## LuSbSe (space group I4/mmm, tetragonal)
r2SCAN meta-GGA results
formation energy: -1.34 eV per atom

## Ta3NbAsBi3 (space group Cm, monoclinic)
r2SCAN meta-GGA results
formation energy: 0.19 eV per atom

## CdZn2MgTeSSe2 (space group Pm, monoclinic)
GW (G₀W₀@HSE06) results
computed band gap: 2.31 eV

## Pt2Ti (space group Cmcm, orthorhombic)
r2SCAN meta-GGA results
elastic Debye temperature: 209.9 K

## trigonal elemental selenium (space group P3121, trigonal), (0001) biaxial strain, ε = +4.5%
r²SCAN+rVV10 results
volume: 28.8 Å³ per atom
measured: unstrained Se (P3121): volume = 26.10 Å³/atom (diffraction)

## Cr2Ba3S6 (space group I4/mmm, tetragonal)
PET-OMat-S (machine-learned potential) results
formation energy: -1.42 eV per atom

## PbZnAg2S4 (space group I-4, tetragonal)
PET-OMat-S (machine-learned potential) results
formation energy: -0.28 eV per atom

## Ag2Zn4La (space group I4/mmm, tetragonal)
r2SCAN meta-GGA results
volume: 18.1 Å³ per atom

## BaCa2S3 (space group Immm)
r2SCAN meta-GGA results
hole mass (harmonic mean over directions): 0.757 m_e

## GaTi (space group Amm2, orthorhombic)
MS-PBEl results
density of states within about 0.2 eV of the Fermi level: 0.853 states/eV per atom

## PdNi2Ge (space group P4/mmm, tetragonal)
HSE06 hybrid DFT results
density of states within about 0.2 eV of the Fermi level: 0.263 states/eV per atom
mean Fermi velocity: 2.406 10⁵ m/s

## MgBaS2O8 (space group R-3, rhombohedral)
RPA@r²SCAN results
formation energy: -2.30 eV per atom